Computed values

trigonal ordered PbS0.5Te0.5 (11-20) surface [P3m1, no. 156], 4.3 Å thick film / PBEsol / VBM depth below vacuum: 4.79 eV
monoclinic HfO2 [P21/c], (001) surface, 7.9 Å film / PBEsol / VBM depth below vacuum: 7.22 eV
Cd2ZnS2Se [I-4m2], (100) surface, 4.1 Å film / PBE+D3 / VBM depth below vacuum: 5.58 eV
hexagonal Bi2ZnCdK2 (11-20) surface [P-6m2, no. 187], 7.2 Å thick film / PBE / VBM depth below vacuum: 3.68 eV
Na4OBr2 [I4/mmm], (001) surface, 7.3 Å film / HSE06@PBE / VBM depth below vacuum: 5.47 eV
cubic PdK2Cl6 (111) surface [Fm-3m, no. 225], 11.5 Å thick film / r²SCAN / VBM depth below vacuum: 7.20 eV
rhombohedral HgCdSSe (11-20) surface [R3m, no. 160], 8.6 Å thick film / HSE06 / VBM depth below vacuum: 6.24 eV
orthorhombic GeS [Pnma, no. 62], two-dimensional crystal, number of layers: 1 / LDA / VBM depth below vacuum: 4.73 eV; vs measured: GeS (orthorhombic layered, Pnma): ionisation energy = 5.74 eV (XPS)
ZrSnSe4 [Imma], (110) surface, 10.9 Å film / PBE / VBM depth below vacuum: 5.88 eV
rhombohedral ordered PbS0.5Se0.5 (11-20) surface [R-3m, no. 166], 4.3 Å thick film / PBE / VBM depth below vacuum: 4.82 eV
orthorhombic Ag2O3 (010) surface [Fdd2, no. 43], 9.7 Å thick film / PBE / VBM depth below vacuum: 6.60 eV
lautite (CuAsS) [Pnma, no. 62], (100) surface, 5.6 Å thick film / BLYP / VBM depth below vacuum: 4.31 eV
ZrSn2Se6 [C2/m], sheet, 2 layers / r²SCAN+rVV10 / VBM depth below vacuum: 6.20 eV
phenacite-type Ge3N4 (0001) surface, 6.2 Å thick film / PBEsol / VBM depth below vacuum: 6.29 eV
orthorhombic ordered Ga0.2Al0.8P (100) surface [Imm2, no. 44], 7.8 Å thick film / PBE / VBM depth below vacuum: 5.70 eV
Mg5S3Se2 [Cm], (010) surface, 8.2 Å film / PBEsol / VBM depth below vacuum: 6.31 eV